DFT results

1. tetragonal Pt4Sb4Zr3 [I-42m]: r2SCAN formation energy from the elements -1.02 eV per atom
2. hexagonal Ba3LiSi3Zn2 [P-62m], spin-orbit: if heavy: anisotropic Eliashberg theory in r²SCAN anisotropic Eliashberg Tc with the r2SCAN functional (incl. SOC correction, if any) 0.1 K
3. tetragonal Al2BiP [I-42d]: r²SCAN+rVV10 K0 66 GPa
4. Cu2HgSiTe4 [I-4]: r2SCAN formation energy from the elements -0.13 eV per atom
5. rhombohedral HfPb4S6 [R-3c]: r²SCAN+rVV10 average volume per atom 24.6 Å³/atom
6. orthorhombic Ho2Ni3Si5(121) [Ibam], no spin: r2SCAN E_surf 1.65 J/m²
7. cubic CaMg2 [Fd-3m]: r2SCAN formation energy from the elements -0.13 eV per atom; vs experimental value: CaMg2 (P63/mmc): formation enthalpy = -39.4 kJ/mol, or -0.136 eV per atom (by acid solution calorimetry)
8. trigonal CuPd2Sr3 [P-3m1]: r2SCAN rigidity modulus 19 GPa, Young's modulus (Y) 51 GPa